First-principles data

PBEsol run on B2NP (R3m, no. 160), -0.8% isotropic strain within the (11-20) plane finished: a = 2.878 Å, unit cell dimension c = 14.30 Å, volumetric mass density = 3.216 g cm⁻³, mean nearest-neighbour (NN) spacing = 1.671 Å, distance from phosphorus to the closest atom in its first coordination shell = 1.837 Å, longest P–X distance (X = first-shell neighbor) = 1.943 Å
PBE run on Cr5AgGa3 (P6_3/mcm, no. 193) finished: a = 7.554 Å, unit cell dimension c = 5.200 Å
r²SCAN run on Hf2ZrO6 (P-3m1) finished: a = 3.573 Å, unit cell dimension c = 8.752 Å, volumetric mass density = 9.339 g cm⁻³, mean nearest-neighbour (NN) spacing = 2.178 Å, distance from zirconium to the closest atom in its first coordination shell = 2.195 Å, longest Zr–X distance (X = first-shell neighbor) = 2.214 Å
PBEsol run on Co4BC (I422, no. 97), FM ordering finished: a = 4.840 Å, unit cell dimension c = 4.266 Å, volumetric mass density = 8.594 g cm⁻³, mean nearest-neighbour (NN) spacing = 2.087 Å
PBEsol run on Ta3WVC5 (Imm2, no. 44) finished: a = 3.089 Å, b-axis length = 4.372 Å, unit cell dimension c = 15.47 Å, volumetric mass density = 13.32 g cm⁻³, mean nearest-neighbour (NN) spacing = 2.167 Å, distance from carbon to the closest atom in its first coordination shell = 2.137 Å
PBEsol run on Co2Ni2SiGe (P3m1, no. 156) finished: a = 3.904 Å, unit cell dimension c = 4.930 Å, volumetric mass density = 8.576 g cm⁻³, mean nearest-neighbour (NN) spacing = 2.318 Å
PBE run on WC-type NbN (P-6m2, no. 187) finished: a = 2.960 Å, unit cell dimension c = 2.881 Å, volumetric mass density = 8.119 g cm⁻³, mean nearest-neighbour (NN) spacing = 2.235 Å, closest interatomic contact involving niobium = 2.235 Å; vs observed: a = 2.94, c = 2.79 Å (diffraction); NbN (B1 (NaCl), Fm-3m): density 8.43 g/cm³
PBE run on SrCu2O2 (I4_1/amd, no. 141), -0.8% isotropic strain within the (001) plane finished: a = 5.507 Å, unit cell dimension c = 9.919 Å, volumetric mass density = 5.447 g cm⁻³, mean nearest-neighbour (NN) spacing = 1.981 Å, distance from copper to the closest atom in its first coordination shell = 1.858 Å, longest Cu–X distance (X = first-shell neighbor) = 1.858 Å; vs observed: unstrained SrCu2O2 (I41/amd): a = 5.469, c = 9.826 Å (powder), density 5.51 g/cm³ (single crystal, direct density measurement)
PBEsol run on Ir2Se3 (Pbcn, no. 60), +3% isotropic strain within the (001) plane finished: a = 9.149 Å, b-axis length = 6.509 Å, unit cell dimension c = 6.284 Å, volumetric mass density = 11.03 g cm⁻³, mean nearest-neighbour (NN) spacing = 2.472 Å, distance from iridium to the closest atom in its first coordination shell = 2.450 Å
r²SCAN run on LaTaO4 (P2/c, no. 13) finished: a = 5.320 Å, b-axis length = 5.721 Å, unit cell dimension c = 5.480 Å, volumetric mass density = 7.694 g cm⁻³, mean nearest-neighbour (NN) spacing = 2.003 Å, lattice angle β of the conventional cell = 96.62 °
PBE run on Mn4ZnO8 (C2/m) finished: a = 10.01 Å, b-axis length = 5.856 Å, unit cell dimension c = 6.044 Å, volumetric mass density = 4.642 g cm⁻³, mean nearest-neighbour (NN) spacing = 1.947 Å, lattice angle β of the conventional cell = 123.5 °
r2SCAN+D3(BJ) run on SnSSe (Cm, no. 8), +1% isotropic strain within the (001) plane finished: a = 13.93 Å, b-axis length = 3.782 Å, unit cell dimension c = 8.895 Å, volumetric mass density = 5.077 g cm⁻³, mean nearest-neighbour (NN) spacing = 2.614 Å, distance from sulfur to the closest atom in its first coordination shell = 2.568 Å